Simulation summary

1. InGaAl4N6 (space group Cm), -1% biaxial strain in the (010) plane: PBEsol calculated lowest direct band-gap energy E_dir 2.476 eV
2. beta-silicon nitride: WC calculated lowest direct band-gap energy E_dir 4.314 eV; vs experiment: Si3N4 (cubic spinel, Fd-3m): band gap 4.8 eV (powder, soft X-ray absorption and emission spectroscopy)
3. Ba₂HfO₆Zr (space group P4/mmm), uniaxially strained by -0.5% along [110]: PBEsol calculated lowest direct band-gap energy E_dir 3.446 eV
4. melilite-type Ge₂MgO₇Sr₂, +1% [001] uniaxial strain, lateral dimensions fixed: rSCAN calculated lowest direct band-gap energy E_dir 4.389 eV